Calculated properties

With DFT-r2SCAN, we obtain for Y2FeAu (P4/mmm) (-1.5% biaxial strain in the (001) plane) a spin polarisation near the Fermi level of -24.58 %. With rMS-RPBEl, we obtain for trigonal TiNb2S2Se4 (P3m1) a reflectance at 589 nm of 29.90 %, a refractive index at 589 nm of 3.313, an extinction coefficient at 589 nm of 0.550, a refractive index at 193 nm of 1.408 and an extinction coefficient at 193 nm of 2.050. Calculations on cubic pyrochlore Sc2Ge2O7 with DFT-PBEsol yield a volume of 10.1 Å³ per atom. With GW (G₀W₀@HSE06), we obtain for tetragonal ordered Mg0.5Zn0.5S (P-4m2) ((001) biaxial strain, ε = +0.75%) a computed smallest direct gap of 4.574 eV. With DFT-PBEsol, we obtain for monoclinic GdScCu4 (P21/m) a net moment of 1.20 μB per atom. Calculations on monoclinic Bi6Se4S2Te3 (Cm) with HSE06+D3 yield a computed smallest direct gap of 1.571 eV. With DFT-PBEsol, we obtain for tetragonal HfNb2In (P4/mmm) (remark: without LO-TO splitting) a top optical phonon of 214 cm⁻¹. Calculations on tetragonal RuNi3Al4 (P4/mmm) with DFT-r2SCAN yield a density of 6.587 g/cm³, a mean distance to the nearest neighbour of 2.497 Å, a lattice constant a of 4.109 Å, a lattice constant c of 5.751 Å and a mean distance from the Ni site to its 8 nearest neighbours of 2.501 Å. With DFT-r2SCAN, we obtain for hexagonal ZnS (P63mc) (uniaxially strained by +2.25% along [1-100]) a mean electron mass of 0.19 electron masses. Experiment gives unstrained ZnS (phase not stated) an electron mass of 0.28 m_e (300 K). Calculations on cubic FeIr2Ge (Fm-3m) with DFT-PBEsol yield an energy of formation of 0.01 eV per atom. With TM, we obtain for SrSi4O9 (P-6c2) a volume of 11.9 Å³ per atom. With PET-OMat-S (machine-learned potential), we obtain for stannite Cu2ZnSiS4 (I-42m) (+0.8% biaxial strain in the (110) plane) a volume of 18.5 Å³ per atom. In the lab, unstrained Cu2ZnSiS4 (Pmn21) shows a volume of 18.26 Å³/atom (296 K, diffraction).